r2SCAN+SOC predicts that Y₃Tl₃ZrTe₈ (space group R3̄m) (remark: doubtful: it includes the strain energy of another functional's geometry) has a formation energy of -1.2 eV/atom. DFT-HSE06 gives BaRh₂Ge₂ (space group I4/mmm) (remark: doubtful: it includes the strain energy of another functional's geometry) a formation energy of -0.9 eV/atom. vdW-DF3-opt1 predicts that GeSi₄C (space group Imm2) has a formation energy of 0.3 eV/atom. rev-vdW-DF2 predicts that CdZn₃SeTe₃ (space group Amm2) (remark: doubtful: it includes the strain energy of another functional's geometry) has a formation energy of -0.4 eV/atom. DFT-r2SCAN gives γ-TiAl a formation energy of -0.5 eV/atom. When it is measured, the formation enthalpy is -72.7 kJ/mol. DFT-r2SCAN predicts that Cu₂Sn₂AsBiSb₂ (space group C2) has a formation energy of 0.1 eV/atom. DFT (LDA) predicts that Sr4Te3S (space group Pm-3m) (remark: doubtful: it includes the strain energy of another functional's geometry) has a formation energy of -1.8 eV/atom. DFT (LDA) gives Sc5InAlN7 (space group R3m) (remark: doubtful: it includes the strain energy of another functional's geometry) a formation energy of -1.9 eV/atom. PET-OMat-S (machine-learned potential) gives ZrCu₂Ga (space group Fm3̄m) a formation energy of -0.3 eV/atom. DFT-HSE06 gives GaAl₂B₂Sb₅ (space group R3m) a formation energy of 0.1 eV/atom. optB88-vdW gives Ga5NAs4 (space group I-4) (remark: doubtful: it includes the strain energy of another functional's geometry) a formation energy of -0.3 eV/atom. DFT-PBEsol gives In₂GaAlSb₃P (space group Cm) a formation energy of -0.1 eV/atom. DFT-PBEsol predicts that Hf₃ZrGeSi (space group C2) has a formation energy of -0.8 eV/atom. TM predicts that TiMoSi₂ (space group Pmn2₁) has a formation energy of -0.7 eV/atom. MACE-MPA-0 (machine-learned potential) predicts that TiNbC2 (space group P-6m2) has a formation energy of -0.5 eV/atom. DFT-PBEsol gives MgCdSi₂As₄ (space group I4̄) a formation energy of -0.2 eV/atom. PET-OMAD-S (machine-learned potential) predicts that Ta₃B₄ (space group Immm) has a formation energy of -0.8 eV/atom. DFT-HSE06 predicts that TiNiAl₂ (space group P4/mmm) (remark: doubtful: it includes the strain energy of another functional's geometry) has a formation energy of -0.5 eV/atom. BEEF-vdW predicts that WVSi₂ (space group P6̄m2) has a formation energy of -0.2 eV/atom. DFT-PBEsol gives Cu₄MnSe₄ (space group I4̄2m) a formation energy of -0.2 eV/atom. PET-MAD-S 1.6+D3(BJ) (machine-learned potential) predicts that KSnAlF6 (space group P1) (remark: doubtful) has a formation energy of -3.3 eV/atom. HSE06+D3(BJ) gives Hf₄N₄At₃Br (space group Fmm2) a formation energy of -1.7 eV/atom. DFT-PBEsol gives Li₃VTe₄ (space group P4̄3m) a formation energy of -0.5 eV/atom. TPSS predicts that CaNbO₃ (space group R3̄c) has a formation energy of -2.8 eV/atom.